DFT results

## 1T-titanium diselenide in P-3m1, trigonal
r²SCAN results
mean density of states in a window of roughly ±0.2 eV centred on EF: 0.240 states/eV per atom
⟨vF⟩: 3.930 10⁵ m/s

## Sn4ZnSe5 in I4/mmm, at 3 GPa
GGA-PBE results
remark: doubtful
mean density of states in a window of roughly ±0.2 eV centred on EF: 0.107 states/eV per atom

## NbSnS2Se2, ultrathin sheet, in the VSnS2Se2 lattice
WC results
mean density of states in a window of roughly ±0.2 eV centred on EF: 0.389 states/eV per atom

## IrRu3 in R-3m, rhombohedral
DFT-LDA results
mean density of states in a window of roughly ±0.2 eV centred on EF: 1.029 states/eV per atom
⟨vF⟩: 6.034 10⁵ m/s

## Hf2Ag in I4/mmm, tetragonal
GGA-PBEsol results
mean density of states in a window of roughly ±0.2 eV centred on EF: 0.416 states/eV per atom
⟨vF⟩: 4.682 10⁵ m/s

## Nb4AsP3 in C2, monoclinic
r²SCAN results
remark: doubtful
mean density of states in a window of roughly ±0.2 eV centred on EF: 0.102 states/eV per atom

## Ni (nickel) in Fm-3m, cubic
PW91 results
mean density of states in a window of roughly ±0.2 eV centred on EF: 1.686 states/eV per atom
⟨vF⟩: 2.801 10⁵ m/s
spin polarisation of the electronic states near the Fermi level: -79.35 %
maximum local spin moment: 0.659 Bohr magnetons
measured: ordered moment 0.62 μB (for Ni, neutron scattering)

## MoW2N3 in I4/mmm, tetragonal
GGA-PBEsol results
mean density of states in a window of roughly ±0.2 eV centred on EF: 0.304 states/eV per atom